DFT results

K2NiF4-type Ca₂GeO₄ in I4/mmm, No. 139 (external pressure of 5 GPa) was studied in r2SCAN meta-GGA, where its average volume per atom equals 11.3 Å3/atom. Measurements on Ca2GeO4 (Pnma) at ambient pressure find a volume of 14.46 Å³/atom (295 K, diffraction).

tetragonal Ca₂ZnN₂ in I4/mmm, No. 139 was studied in r2SCAN meta-GGA, where its average volume per atom equals 15.9 Å3/atom. When it is measured, the volume is 16.26 Å³/atom (diffraction).